Compound; Symmetry; System; Method; Remark; Result; measured
InTe; Fm-3m; -1.2% biaxial strain in the (001) plane; PBE+D3(BJ); -; cell volume per atom 29 Å³/atom; unstrained InTe (Fm-3m): volume = 29.22 Å³/atom (diffraction)
tetragonal Zn2TeSe; P-4m2; -0.5% biaxial strain in the (100) plane; DFT-PBE; doubtful; static dielectric constant κ 12; -
Bi2O2Se; I4/mmm; -; RPBE; -; calculated bandgap energy 0.3 eV; -
RbCr8O16; P-1; -; DFT-r2SCAN; -; largest local spin magnetic moment μ_spin 2.390 μ_B; -
orthorhombic Hf3Si3N8; Imm2; at 8 GPa; DFT-r2SCAN; -; "lattice parameter a 5.654 Å; b lattice parameter 6.113 Å; cell length c 8.700 Å; mass density 8.082 g/cm³; average nearest-neighbor distance ⟨dNN⟩ 1.851 Å; shortest Hf nearest-neighbour distance 2.011 Å"; -
tetragonal Nb2ZrBa3O9; P4/mmm; -; DFT-PBEsol; -; mean density of states in a window of roughly ±0.4 eV centred on EF 0.176 states/eV per atom; -
rocksalt hafnium(III) nitride; -; -; vdW-DF-cx; -; cell volume per atom 12 Å³/atom; volume = 11.53 Å³/atom (diffraction)
hexagonal ZrHf2Y; P-6m2; -; DFT-PBEsol; -; "single-crystal elastic constant C13 51.31 GPa; single-crystal elastic constant C33 162.1 GPa; single-crystal elastic constant C44 42.94 GPa; Poisson's ratio (Hill) 0.264; polycrystalline longitudinal elastic wave velocity vl 3.972 km/s; transverse sound velocity vt of the polycrystalline aggregate 2.250 km/s"; -
hexagonal Hf3Mn3YGe6; P6mm; -; AM05; -; magnetic moment per atom 0.4 μB per atom; -
cubic zinc monoselenide; -; +2.4% biaxial strain in the (001) plane; Stillinger-Weber (force field); -; "total energy per atom referenced to zero strain 7.795 meV per atom; avg. in-plane stress (+ = tension) 2.329 GPa"; -
orthorhombic HgSnSeTe; Pmm2; +4.5% uniaxial strain along [010]; PBE+D3(BJ); doubtful; total energy per atom referenced to zero strain 13.41 meV per atom; -
hexagonal tungsten monocarbide; P63/mmc; at 10 GPa; DFT-r2SCAN; -; calculated bandgap energy 0.0 eV; WC (P-6m2) at ambient pressure: band gap = 0 eV (a metal, no gap)
MgZnSi2O6; R3; -; DFT-HSE06; -; calculated bandgap energy 6.9 eV; -
hexagonal tantalum diboride; P63/mmc; -; TPSS; -; mean density of states in a window of roughly ±0.4 eV centred on EF 0.093 states/eV per atom; -
orthorhombic AgLiS2; Pnnm; -; DFT-PBEsol; -; "lattice parameter a 6.082 Å; b lattice parameter 6.659 Å; cell length c 3.548 Å; mass density 4.135 g/cm³; average nearest-neighbor distance ⟨dNN⟩ 2.438 Å; shortest Ag nearest-neighbour distance 2.389 Å"; -
tetragonal VTiHf2N4; P4mm; -; DFT-r2SCAN; -; formation enthalpy -1.8 eV atom⁻¹; -
Fe2Co2Pt; R3m; -; MACE-MPA-0 (machine-learned potential); -; cell volume per atom 13 Å³/atom; -
1T-titanium(IV) selenide; -; +1% biaxial strain in the (0001) plane, other dimensions held; vdW-DF-cx; -; "mean density of states in a window of roughly ±0.2 eV centred on EF 0.274 states/eV per atom; mean magnitude of the group velocity on the Fermi surface 3.485 10⁵ m/s; total energy per atom referenced to zero strain 2.027 meV per atom; avg. in-plane stress (+ = tension) 1.464 GPa"; -
rhombohedral Ga4PAsSb2; R3m; -; DFT-PBE; -; "mass density 5.002 g/cm³; average nearest-neighbor distance ⟨dNN⟩ 2.515 Å; lattice parameter a 4.193 Å; cell length c 41.10 Å; ⟨d⟩ from the Ga site to its 4 NNs 2.570 Å"; -
orthorhombic Zn3MgO4; Pmm2; -1.6% uniaxial strain along [100]; PET-OMat-S+D3(BJ) (machine-learned potential); -; "total energy per atom referenced to zero strain 1.134 meV per atom; stress along the uniaxial loading direction (positive for tension) -1.901 GPa"; -
matlockite-type BaFCl; P4/nmm; -; DFT-PBE; -; conduction-band effective mass 0.58 mₑ; -
m-hafnium(IV) oxide; -; -; optB88-vdW; -; conduction-band effective mass 1.48 mₑ; -
GeSi2N4; Imma; +2.25% shear strain between [010] and [001]; HSE06@PBE; -; calculated bandgap energy 3.1 eV; -
calomel (mercury monochloride); -; -; r²SCAN+D3(BJ); -; calculated bandgap energy 2.7 eV; band gap = 3.5 eV